Calculated properties

HSE06@PBE predicts that MgZnO2 in C2/m has a calculated widest gap near the Fermi level of 4.039 eV and a calculated gap between filled and empty levels of 4.039 eV. As measured, MgZnO2 (alloy, P63mc) has a band gap of 4.5 eV (film).